Calculated properties

When CuRe3Ti4 (P4/mmm) is calculated with r2SCAN, the density is 11.35 g/cm³, the cohesive energy is 6.03 eV/atom and the states at Fermi level is 0.766 per eV per atom.

We ran r²SCAN+rVV10 on B2DyIO4 (P-1) and found that its bulk modulus is 32 GPa.

When Co4Fe3O8Zn (Pmm2) is calculated with r2SCAN, the density is 5.40 g/cm³, the energy above competing phases is 159 meV/atom and the cohesive energy is 4.78 eV/atom.

When Hf2NiP (P2_1/m) is calculated with r2SCAN, the density is 11.53 g/cm³, the energy above competing phases is -54 meV/atom, the cohesive energy is 6.23 eV/atom and the states at Fermi level is 0.51 per eV per atom.

When OsB2 (R-3m) is calculated with r2SCAN, the volume is 9.0 Å³/atom. Experiment gives OsB2 (Pmmn) a volume of 9.18 Å³/atom (diffraction).

We ran PBE on MgNiSi2 (Cmcm) and found that its density is 4.05 g/cm³, its energy above competing phases is 33 meV/atom, its cohesive energy is 4.14 eV/atom and its states at Fermi level is 0.30 per eV per atom.

We ran r²SCAN+rVV10 on Cu2Se4SnTl2 (Ccce) (NSP calculation) and found that its energy of formation is -0.35 eV/atom.

We ran r²SCAN+U on Rb2FeF5 (P4/mmm) and found that its net moment is 0.00 μB/atom.